Simulation summary

r2SCAN+rVV10 gives InAsO3 (R-3) a cell volume per atom of 14.9 Å³/atom.

DFT-r2SCAN gives Rb3Ca2TaO6 (C2/m) a density of 5.31 g/cc, a signed distance to the hull of all other phases (positive above) of 35 meV/atom and a cohesive energy (E_coh) of 5.25 eV per atom.

evGW0 from r2SCAN gives Tl4SiCS6 (P-1) an E_g^dir (evGW₀) of 2.96 eV.

DFT-r2SCAN predicts that Co2CrAl (Fm-3m) has a computed band gap E_g of 0.00 eV. Experimentally, it has a band gap of 0 eV (L2_1, metallic, no gap).

DFT-r2SCAN predicts that the (001) surface of Ti3WSi4As4 (P4mm) has a surface energy of 0.85 J/m2.

DFT-r2SCAN predicts that GaOsO4 (C2/m) has a site magnetic moment (max.) of 0.84 Bohr magnetons, a magnetisation μ_0M of 0.00 T and an energy by which FM order is favored over the best competing order of -112 meV per magnetic atom.

RPBE predicts that a LaNiIn(101) slab (Pnma) (remark: on (101), next to La and Ni) has a dissociation barrier of adsorbed N2 (RPBE) of 0.71 eV, a RPBE transition-state energy for N2 dissociation of -0.17 eV and a dissociative chemisorption energy of N2 with fragments on neighbouring sites at the RPBE level of -1.12 eV.

DFT-r2SCAN gives Cd6InO8 (Fm-3m) a shear modulus μ of 39 GPa and a Young's modulus (Y) of 106 GPa.

r2SCAN+rVV10 predicts that Ac2MgHfTe6 (P21/c) has a formation energy from the elements of -1.45 eV per atom.

PBE0 predicts that Li5AlH2F6 (P4332) has a computed band gap E_g of 7.38 eV.

DFT-r2SCAN predicts that molybdenum monoarsenide (P-6m2) has a density of 8.79 g/cc, a signed distance to the hull of all other phases (positive above) of 38 meV/atom, a cohesive energy (E_coh) of 4.52 eV per atom and a DOS at E_F of 0.42 per eV per atom.

DFT-HSE06 predicts that PbCdTeO6 (P321) has a computed E_g^dir of 0.82 eV.

DFT-r2SCAN predicts that ZnTi(BO3)2 (R-3) has a cell volume per atom of 9.1 Å³/atom.

r2SCAN+rVV10 predicts that KBiWMoO8 (I-4) has a cell volume per atom of 14.0 Å³/atom.

DFT-HSE06 gives lutetium pyrosilicate (C2/m) a computed E_g^dir of 6.54 eV. Experimentally, it has an optical gap of 7.15 eV (10 K, exciton peak in synchrotron VUV luminescence excitation).

DFT-r2SCAN predicts that Ti4Au5C3 (Pmmn) has a cell volume per atom of 14.0 Å³/atom.

DFT-r2SCAN gives Sc9Hg4B16 (P-6m2) a net spin moment of 0.00 μB/atom.

DFT-r2SCAN gives Ti3C2As (R-3m) a formation energy from the elements of -1.00 eV per atom.

DFT-r2SCAN predicts that a ZrRh2SnSb2(001) slab (P-4m2) (remark: on (001), with the saddle 0.20 eV below the gas) has a r2SCAN activation energy for H2 dissociation from the gas phase of 0 eV.

DFT-r2SCAN predicts that Mg6B14O25(PO4)Cl (F23) has a ⟨γ⟩_Wulff of 0.99 J/m2, a degree of flatness of the equilibrium particle shape of 1, a Wulff shape elongation of 1, a sphericity of the equilibrium crystal shape of 0.90 and a 5 nm particle formation energy of -2.619 eV per atom.

DFT (LDA) gives pyrite-type nickel diarsenide a formation energy from the elements of -0.31 eV per atom.

DFT-r2SCAN gives a Ni4Si(310) slab (I4/m) (non-spin-polarized) a surface energy of 2.33 J/m2.

r2SCAN+rVV10 predicts that Na2Ca2Y3Bi4Se2 (R-3m) (non-spin-polarized) has a cell volume per atom of 29.6 Å³/atom.

DFT-r2SCAN gives SrRuO4 (I41/a) a cell volume per atom of 14.6 Å³/atom.

DFT-r2SCAN predicts that Ni5Ga3B2 (P4/mbm) has a density of 8.28 g/cc, a signed distance to the hull of all other phases (positive above) of 147 meV/atom, a cohesive energy (E_coh) of 4.63 eV per atom and a DOS at E_F of 0.34 per eV per atom.

r2SCAN+rVV10 gives CsZr2Ti4GaSi9Te2 (P-4m2) a density of 5.26 g/cc, a signed distance to the hull of all other phases (positive above) of 47 meV/atom, a cohesive energy (E_coh) of 5.12 eV per atom and a DOS at E_F of 0.20 per eV per atom.

DFT-r2SCAN gives CdBeO2 (I-42d) a shear modulus μ of 61 GPa and a Young's modulus (Y) of 162 GPa.

DFT-r2SCAN predicts that BaHfSi3O9 (P-6c2) has a density of 4.54 g/cc, a signed distance to the hull of all other phases (positive above) of -19 meV/atom and a cohesive energy (E_coh) of 6.73 eV per atom.

DFT-r2SCAN gives a Zr2Au3Al4(010) slab (Cmce) a surface energy of 1.67 J/m2.

HSE06, as a correction to r2SCAN+rVV10 gives the (100) surface of Li2Ca5(CO3)6·2H2O (Pc) (remark: from the mean of two unlike faces) an IP (HSE06) of 6.85 eV and a hybrid-functional (HSE06) electron affinity at the most stable facet of -0.17 eV.

DFT-r2SCAN predicts that a Ra3H(10-10) slab (P6322) (remark: on the Ra2H side of (10−10), next to Ra) has a r²SCAN barrier height ΔE‡ for dissociating adsorbed N2 of 1.64 eV and a dissociative chemisorption energy of N2 with fragments on neighbouring sites at the r²SCAN level of -2.05 eV.

DFT-r2SCAN predicts that Mg2Pt3B (P4332) has a density of 12.68 g/cc, a signed distance to the hull of all other phases (positive above) of 60 meV/atom, a cohesive energy (E_coh) of 5.10 eV per atom and a DOS at E_F of 0.22 per eV per atom.